Computed values

| crystal | space group | case | functional | volume [Å³ per atom] | experimental value |
|---|---|---|---|---|---|
| Hf2Ta2TiSe10 | P3m1 | (0001) plane strained biaxially by +0.5% | PBE+D3(BJ) | 22.3 | - |
| MgLu2O4 | I4/mmm | - | SevenNet-l3i5 (machine-learned potential) | 11.7 | - |
| purple plague (AuAl2) | Fm-3m | - | DFT (r2SCAN) | 18.2 | volume = 18.00 Å³/atom (diffraction) |
| Mg3S2Se | P-3m1 | (11-20) plane strained biaxially by +2% | DFT-LDA | 18.3 | - |